LDA gives Mo2TaNbO8 (Cmm2) (biaxially strained by -3% in the (001) plane) a density of states within about 0.4 eV of the Fermi level of 0.380 states/eV per atom and a mean in-plane stress, positive in tension of -11.30 GPa.
PBE+U predicts that Gd4CoGa12 (Im-3m) has a lattice constant a of 8.647 Å.
PBEsol+D3(BJ) gives Al2Se2ClBr (Pmm2) a bulk modulus of 39 GPa.
MACE-MPA-0 (machine-learned potential) predicts that a sheet of ordered In0.5Ga0.5Se (biaxially strained in plane by +1.5%) has an energy relative to the unstrained cell of 3.590 meV/atom and a mean in-plane stress, positive in tension of 1.084 N/m.
rigid-ion Morse (force field) gives Al2GeSiO7 (Cm) a volume of 10.3 Å³/atom.
HSE06 gives GeSi5C6 (P3m1) (in the SnSi5C6 lattice) a calculated band gap of 2.61 eV.
AM05 gives CoPt2Ni (R3m) a net moment of 0.78 μB/atom.
PBE gives InGaNAs (R3m) (shear strain of +1.5% between the [0001] and [1-100] directions) an energy relative to the unstrained cell of 0.418 meV/atom and a shear stress of 0.462 GPa.
r²SCAN gives WSiC2 (P3m1) (uniaxially strained by +1% along [11-20], zero transverse strain) a density of states within about 0.2 eV of the Fermi level of 0.348 states/eV per atom.
WC predicts that NiFe (C2/m) (-0.8% uniaxial strain along [001]) has a net moment of 1.62 μB/atom. Experimentally, unstrained Fe0.5Ni0.5 (alloy, Fm-3m) has a saturation moment per atom of 1.69 μB (experimental value quoted from Swartzendruber et al.).
PBE gives LuBiAl2O6 (P4/mmm) (in the LuYAl2O6 lattice) a mean distance to the nearest neighbour of 1.994 Å and a mean distance from the Bi site to its 12 nearest neighbours of 2.634 Å.
r²SCAN gives ordered SnS0.5Se0.5 (R-3m) a volume of 25.8 Å³/atom.
GFN1-xTB (tight binding) predicts that NbW3Se8 (Imm2) (+4.5% shear strain between [001] and [010]) has a density of states within about 0.4 eV of the Fermi level of 0.358 states/eV per atom.
PBE predicts that NbGeO4 (I-4m2) (remark: doubtful: it includes the strain energy of another functional's geometry) has an energy of formation of -1.98 eV/atom.
PBEsol gives SnGe7 (P3m1) a lattice constant a of 4.089 Å, a lattice constant c of 13.44 Å, a density of 5.353 g/cm³ and a mean distance to the nearest neighbour of 2.481 Å.
PBEsol gives orthorhombic CrVO4 (Cmcm) (remark: not the ground state) a largest spin moment on one atom of 2.670 μB. As measured, it has an ordered moment of 2.1 μB (for Cr, 4.2 K).